Within r2SCAN, CuNiSr₂P₂ (No. 187) is found to have a bulk elastic modulus of 79 GPa. Within HSE06, Co₂UGe₂ (No. 139) (+0.8% (001) biaxial strain) (remark: doubtful) is found to have a cell volume per atom of 17 Å³ per atom. Experimentally, unstrained Co2UGe2 (I4/mmm) has a volume of 15.81 Å³/atom (diffraction).